DFT results

PBEsol gives Ti4GeSi (I422) a bulk modulus of 144 GPa.
r²SCAN gives AgAu5Sn2 (I4/mmm) a density of 14.53 g/cm³, a mean distance to the nearest neighbour of 2.972 Å, a lattice constant a of 6.094 Å, a lattice constant c of 8.189 Å and a mean distance from the Sn site to its 12 nearest neighbours of 2.997 Å.
PET-OMAD-S (machine-learned potential) gives Ag2GeS3 (Cc) (-0.5% biaxial strain in the (010) plane) a volume of 21 Å³/atom. When unstrained Ag2GeS3 (Cmc21) is measured, the volume is 22.06 Å³/atom (diffraction).
r²SCAN predicts that In2Al5As4Bi3 (R3m) (-0.8% uniaxial strain along [1-100]) has an energy relative to the unstrained cell of 0.429 meV/atom and a uniaxial stress, positive in tension of -0.603 GPa.
r2SCAN-L predicts that TiHf2B6 (P6/mmm) (on the lattice of ScHf2B6) has a theoretical band gap of 0.0 eV.
PBEsol gives NaClF (I4/mmm) a volume of 17 Å³/atom.
HSE06+BSE gives BeLiVO4 (I-4) (+1.5% biaxial strain in the (100) plane) a binding energy of the lowest direct exciton of 2.179 eV, an energy of the lowest bright exciton of 3.514 eV and a refractive index at 589 nm with excitons of 1.954.
HISS predicts that MnSnBr6 (R-3) has a largest spin moment on one atom of 4.707 μB.
PBEsol predicts that CaZn3S4 (Amm2) has a theoretical smallest direct gap of 1.892 eV.
HSE06 gives ordered Sn0.5Ge0.5 (P3m1) a volume of 29 Å³/atom.
PET-OMat-S+D3(BJ) (machine-learned potential) gives ScI3 (R-3) (+3% biaxial strain in the (0001) plane, other dimensions held) a lowest optical phonon at the zone centre (negative if imaginary) of 40.00 cm⁻¹.
vdW-DF-cx gives ordered Sn0.125Si0.875 (Amm2) a volume of 22 Å³/atom.
r²SCAN gives Mn3SnGe2 (P6/mmm) a density of states within about 0.2 eV of the Fermi level of 0.415 states/eV per atom, a spin polarisation near the Fermi level of -22.78 % and a largest spin moment on one atom of 2.524 μB.
LDA predicts that HfNi2Cu (I-4m2) has a density of states within about 0.2 eV of the Fermi level of 0.260 states/eV per atom and a mean Fermi velocity of 6.031 10⁵ m/s.
r²SCAN gives TaNb2Si2C5 (P3m1) a volume of 13 Å³/atom.
PBEsol predicts that Ti4AuSnC2 (P-6m2) (on the lattice of V4AuSnC2) (remark: doubtful) has an electron-phonon coupling constant λ of 0.518.